Simulation summary

Crystal; Symmetry; Case; measured; Method; Remark; Result
InGa2AlSb4; Pm; -; -; PET-OMat-S (machine-learned potential); -; cell volume per atom 31.7 Å³/atom
Na2Au; I4/mcm; -; -; DFT-PBE; -; near-Fermi-level density of states (DOS, window half-width ≈ 0.2 eV) 0.290 states/eV per atom
KCaWNbO6; F-43m; P = 5 GPa; -; DFT-r2SCAN; -; near-Fermi-level density of states (DOS, window half-width ≈ 0.2 eV) 0.227 states/eV per atom
BaZnF2Cl2; R-3m; -; -; DFT-PBEsol; -; "calculated density 3.743 g/cc; avg. NN distance rNN 2.300 Å; lattice constant a 5.154 Å; c-axis length 18.03 Å; average distance from the Zn site to its 2 nearest neighbors 2.128 Å"
Ga5AlP6; Cm; -; -; DFT-r2SCAN; -; cell volume per atom 20.3 Å³/atom
scandium orthoaluminate; R3m; +2% [11-20] uniaxial strain; unstrained ScAlO3 (Pnma): volume 9.30 Å³/atom (283 K, diffraction); DFT-PBEsol; -; cell volume per atom 10.4 Å³/atom
ScSbSe2Te; -; sheet; -; DFT-PBE; doubtful; conduction band minimum below the vacuum level 4.77 eV
AuCuSn2; P-3m1; -3.6% uniaxial strain along [0001], other dimensions held; -; PET-OMAD-S (machine-learned potential); without LO-TO splitting; maximum zone-center phonon frequency (no LO-TO splitting) 259 cm-1
Sr2YInSe5; Cmc21; -; -; MACE-MPA-0 (machine-learned potential); -; "VRH shear modulus G 20.11 GPa; Hill-averaged Young's modulus 50.67 GPa; Poisson's ratio (Voigt–Reuss–Hill average) 0.260; longitudinal sound velocity vl (polycrystalline) 3.514 km s⁻¹; vt (polycrystal) 2.002 km s⁻¹; Debye temperature ΘD from the average sound velocity 217.0 K"
H4MgCdO4; C2/m; -; -; PBE+D3(BJ); -; "lowest optical-branch frequency at the BZ center (negative for an imaginary mode) 109.4 cm-1; mean electronic dielectric constant ε∞ 3.110; zero-frequency electronic refractive index (directional average) 1.764"
Ca2TiRuO6; Pmm2; -; -; DFT-PBEsol; doubtful; "spin polarization P close to the Fermi level 22.84 %; largest local magnetic moment (spin contribution) 0.441 μB"
CdSc2Si2O8; P-3c1; -; -; MACE-MPA-0 (machine-learned potential); -; lowest optical-branch frequency at the BZ center (negative for an imaginary mode) 42.61 cm-1
KNaH4N2; Pm; P = 1.5 GPa; -; DFT (LDA); -; cell volume per atom 9.9 Å³/atom
2H-tungsten(IV) selenide; P63/mmc; -; smallest direct gap 1.69 eV (0 K, reflectance of the A exciton); GW (G0W0 from PBE); doubtful; computed lowest direct bandgap 2.104 eV
Ru4GeSi3; R3; +4.5% [0001] uniaxial strain; -; DFT-PBEsol; -; "ΔE vs. the undeformed cell 25.31 meV per atom; stress along the uniaxial loading direction (positive for tension) 13.33 GPa"
scandium orthoniobate; Cmmm; -2.4% biaxial strain parallel to (010); -; DFT-PBEsol; -; CBM effective mass 0.81 m_e
HgBa2CuO4; P4/mmm; -3% biaxial strain parallel to (001); -; DFT (LDA); -; cell volume per atom 16.4 Å³/atom
Ba2SrSn3O9; P-3m1; -; -; SevenNet-l3i5 (machine-learned potential); -; formation energy -2.18 eV/atom
Na2SnCSbO7; P21/m; -; -; MACE-MPA-0 (machine-learned potential); -; lowest optical-branch frequency at the BZ center (negative for an imaginary mode) -47.16 cm-1
cubic aluminium phosphide; -; -; zone-centre TO phonon 54.6 meV (300 K); DFT-PBE; without LO-TO splitting; maximum zone-center phonon frequency (no LO-TO splitting) 427 cm-1
FePdCo2; P4/mmm; -; -; PET-OMat-S (machine-learned potential); -; bulk modulus K 169 GPa
ZrTaSe2Te2; Cm; -; -; PBE+D3(BJ); -; cell volume per atom 24.6 Å³/atom
SnAl2SiO6; R3; -; -; DFT-PBEsol; -; mh* (harmonic average over directions) 1.723 m_e
HfZrVSe6; -; sheet; -; DFT (LDA); -; "near-Fermi-level density of states (DOS, window half-width ≈ 0.2 eV) 0.543 states/eV per atom; spin polarization P close to the Fermi level 85.52 %; largest local magnetic moment (spin contribution) 1.108 μB"